| formula | space group | measured | theory | remark | calculated electronic band gap [eV] |
|---|---|---|---|---|---|
| WN₂ | #187 | - | hybrid DFT (HSE06) | - | 1.66 |
| SmVO₄ | #88 | - | hybrid DFT (HSE06) | 4f levels left out | 4.50 |
| Pb₂LaO₃I | #51 | - | HSE06+D3 | - | 3.11 |
| Ba₃Te₄I₂ | #15 | - | hybrid DFT (HSE06) | - | 1.70 |
| CuScSe₂ | #156 | - | QSGW | - | 1.92 |
| antiferrodistortive SrTiO₃ | - | band gap 3.26 eV (perovskite, single crystal, 3 K, optical absorption) | DD-r2SCANH with spin-orbit coupling | - | 3.78 |
| PbLa2S3F2 | P4/nmm | - | hybrid DFT (HSE06) | - | 1.57 |
| LaTeCl | #59 | - | hybrid DFT (HSE06) | - | 2.62 |